Simulation summary

[DFT-LDA] Zn3BiI3 in Pm: volume per atom = 33 A^3/atom
[PET-MAD-S 1.6 (machine-learned potential)] Cd2SSe4TeZn4 in P1: lowest zone-center optical phonon frequency (negative if imaginary) = 44.59 cm-1
[PET-OMat-S (machine-learned potential)] CsLiTe in Pnma: bulk modulus K = 11 GPa
[CAM-B3LYP] AlB3N4 in P-43m, uniaxial strain ε = +1.5% along [111]: calculated energy band gap = 8.3 eV
[HSE06 hybrid DFT] O6PbRuSc2 in R3: magnetization M = 0.2 Bohr magnetons per atom
[PET-OMat-S (machine-learned potential)] CdNaRbSe2 in I-4m2 (remark: without LO-TO splitting): top zone-centre optical mode = 229 cm-1
[WC] CuOPPd in P4/nmm: density of states N(E) averaged over approximately EF ± 0.2 eV = 0.598 states/eV per atom
[TM] MnPbPd2 in Fm-3m, biaxial ε∥ = +2.4%, (001) plane: magnetization M = 1.1 Bohr magnetons per atom
[HSE06 hybrid DFT] TaGa in Cmcm: lowest zone-center optical phonon frequency (negative if imaginary) = 74.14 cm-1
[MS0] CsH2I4Na in I422: calculated min. direct gap = 3.600 eV
[DFT-LDA] SnV3 in P4/mmm: calculated energy band gap = 0.0 eV [experiment: SnV3 (Pm-3n): band gap = 0 eV (a metal, no gap)]
[r2SCAN meta-GGA] Cs3Li2Br5 in Imm2: hole effective mass (harmonic mean over directions) = 1.179 m_e
[MACE-MPA-0 (machine-learned potential)] Al3CuLu2 in Cm: lowest zone-center optical phonon frequency (negative if imaginary) = 49.82 cm-1
[r2SCAN meta-GGA] LaPbO2Br in I4mm, +2% biaxial strain in the (001) plane, other dimensions held: static relative permittivity = 21
[PET-OMAD-S (machine-learned potential)] AlAu2Mg in Cm: lowest zone-center optical phonon frequency (negative if imaginary) = 71.81 cm-1
[r2SCAN meta-GGA] AlB2-type magnesium diboride in P6/mmm: density of states N(E) averaged over approximately EF ± 0.2 eV = 0.218 states/eV per atom, average electron speed at the Fermi level = 8.712 10⁵ m/s
[HSE06 hybrid DFT] In6WO12 in R-3: calculated min. direct gap = 3.776 eV
[MS0] CdNaS4SnTl in I-4: calculated min. direct gap = 2.897 eV
[HSE06+D3(BJ)] C2HgN2 in I-42d, 0.5 GPa: volume per atom = 19 A^3/atom [experiment: C2HgN2 (I-42d) at ambient pressure: volume = 20.64 Å³/atom (diffraction)]
[HSE06 hybrid DFT] K2O5S2 in P21/m, -2.25% (001) biaxial strain, out-of-plane dimension fixed: calculated min. direct gap = 5.012 eV, strain energy per atom = 3.799 meV/atom, mean in-plane normal stress in the tension-positive convention = -1.583 GPa
[rev-vdW-DF2] TaZnSi2 in P4/mmm: density of states N(E) averaged over approximately EF ± 0.2 eV = 0.644 states/eV per atom
[AM05] F7LiLuY in Amm2: electron band mass = 0.67 m_e
[HISS] AgCdTi4 in P4/mmm: calculated energy band gap = 0.0 eV
[GGA-PBEsol] GaHRbSb in P3m1: hole effective mass (harmonic mean over directions) = 0.105 m_e, Hill-averaged shear modulus GH = 17.30 GPa, VRH-averaged elastic modulus E = 42.79 GPa, C11 = 72.01 GPa, C12 = 20.76 GPa